Calculated properties

PdCs2As2 [No. 63]
functional: r²SCAN+rVV10
static relative permittivity: 11.3

germanium(IV) oxide [No. 119]
functional: r²SCAN+rVV10
V/N: 16.6 Å3/atom
lab value: GeO2 (P42/mnm): volume = 9.21 Å³/atom (diffraction)

C15 Os2Th
functional: r²SCAN
formation energy from the elements: -0.25 eV per atom

AgCu3Ga6O9 [P21/m]
functional: r²SCAN
total magnetic moment per atom: 0.00 μB/atom

RhCaN [No. 131]
functional: phonons alone in PBEsol, at 300 K
electron mean free path at 300 K: 10.7 nm

CoTcMoP4 [No. 8]
functional: r²SCAN
formation energy from the elements: -0.50 eV per atom

Bi2Sn2BaSb2 [No. 166]
functional: r²SCAN+rVV10
ρ_calc: 7.14 g/cm^3
ΔE vs. competing phases: 9 meV/atom
cohesive energy (E_coh): 3.22 eV per atom
D(E_F): 0.02 per eV per atom

Ga2NH2Cl4 [No. 1]
functional: an optimally tuned hybrid (PBE-based, with a spin-orbit correction)
theoretical direct–fundamental bandgap difference (optimally tuned hybrid functional): 0.16 eV

Ruddlesden–Popper Ti2Nd2O5S2
functional: r²SCAN
V/N: 15.7 Å3/atom

Th2Tl [I4/mcm]
functional: r²SCAN
V/N: 31.2 Å3/atom

RhLaGeSi [No. 63]
functional: isotropic Eliashberg theory in PBEsol
isotropic Eliashberg T_c: 2.6 K

Ni3PtBe4 [Im-3m]
functional: r²SCAN
V/N: 9.4 Å3/atom

NiYbBC [No. 129]
functional: r²SCAN
total magnetic moment per atom: 0.00 μB/atom

ZrMg2Li [No. 123]
functional: r²SCAN
V/N: 21.5 Å3/atom

GaNi [No. 191]
functional: PBEsol
e-ph-limited resistivity at 300 K, minimised over current direction: 2.87 μΩ-cm
ρ_max/ρ_min over crystal directions: 8.36
phonon-limited electrical resistivity at 77 K from the Ziman formula: 0.99 μΩ-cm
phonon-limited (1/ρ)(dρ/dT) at T = 300 K: 0.37 % per K
Drude relaxation time at 300 K: 23.1 fs
PBEsol plasma energy: 5.52 eV

β-HgS [F-43m]
functional: PBEsol, quasi-harmonic to first order
mean linear thermal expansivity at 300 K calculated with the PBEsol functional: 3.2 ppm/°C
DFT-PBEsol average linear TEC in the range 300–1000 K: 3.8 ppm/°C
thermodynamic Gruneisen parameter γ_th from PBEsol at T = 300 K: 0.37
isochoric thermal pressure coefficient at 300 K calculated with the PBEsol functional: 0.56 MPa/K
lab value: linear thermal expansion coefficient = 7.7 10⁻⁶/K (zincblende, 300 K)

RuLaH5 [No. 71]
functional: r²SCAN
V/N: 9.7 Å3/atom

K2SrTa2O7 [I4/mmm]
functional: HSE06
theoretical direct gap E_g^dir: 4.10 eV
theoretical band-gap energy (incl. SOC): 3.61 eV
lab value: optical gap = 3.8 eV (roughly, at an unstated temperature, by diffuse reflectance, on a powder)

defect chalcopyrite cadmium indium selenide [No. 82]
functional: r²SCAN+rVV10 with independent particles and r²SCAN+rVV10's gap
high-frequency dielectric constant ε_∞ in the independent-particle approximation: 7.21
polarization anisotropy of the absorption onset: 0.11 eV

ScTeI [No. 59], orbitals: I Sc Te
functional: r²SCAN+D4
theoretical difference between the minimum direct gap and the fundamental band gap of the freestanding monolayer: 0.00 eV
IP of the freestanding monolayer: 5.49 eV
vacuum level difference across the freestanding monolayer: 0.00 eV
theoretical E_g(monolayer) − E_g(bulk): 0.12 eV
areal magnetization of an isolated monolayer: 0 μB per nm²

TaHgO3 [No. 162]
functional: HSE06
total magnetic moment per atom: 0.00 μB/atom

chromium thiochloride [No. 31]
functional: r²SCAN+rVV10
maximum on-site magnetic moment: 2.78 Bohr magnetons
magnetisation μ_0M: 0.62 T
energy advantage of parallel spin alignment over the best alternative arrangement: 3.1 meV per magnetic atom

Na2Sm3O10B3 [No. 8]
functional: r²SCAN
remark: without LO-TO splitting
highest-frequency Γ mode without LO–TO splitting: 1396 cm^-1

ThCa2S3 [No. 164]
functional: PBEsol
V/N: 22.2 Å3/atom

ordered Mg0.5Zn1.5TiO4 [No. 12]
functional: r²SCAN
formation energy from the elements: -2.56 eV per atom

YRuP [Pnma]
functional: r²SCAN
charge-current spin polarization P_j (majority spin positive): 0.0 %

magnesium germanium diphosphide [No. 115]
functional: G0W0@r²SCAN (with r²SCAN's spin-orbit coupling added)
theoretical lowest direct energy gap at the G0W0 level including spin–orbit interaction: 1.27 eV
theoretical energy difference between the lowest direct and fundamental quasiparticle gaps (G₀W₀ including spin–orbit coupling): 0.01 eV

ordered Cs0.5Rb0.5PbF3 [No. 146]
functional: r²SCAN
ρ_calc: 5.80 g/cm^3
ΔE vs. competing phases: 12 meV/atom
cohesive energy (E_coh): 3.93 eV per atom

LaPSe [P21/m]
functional: r²SCAN
total magnetic moment per atom: 0.00 μB/atom

Co3Y3Si7 [No. 38]
functional: r²SCAN, from the Fermi surface
direction-averaged plasma frequency: 3.43 eV

lead(IV) fluoride [No. 139]
functional: r²SCAN
ρ_calc: 6.40 g/cm^3
ΔE vs. competing phases: 20 meV/atom
cohesive energy (E_coh): 3.31 eV per atom
lab value: density = 6.7 g/cm³ (293 K), cohesive energy = 3.02 eV per atom (heats of formation)

sodium potassium fluorosilicate [No. 149]
functional: r²SCAN+rVV10
total magnetic moment per atom: 0.00 μB/atom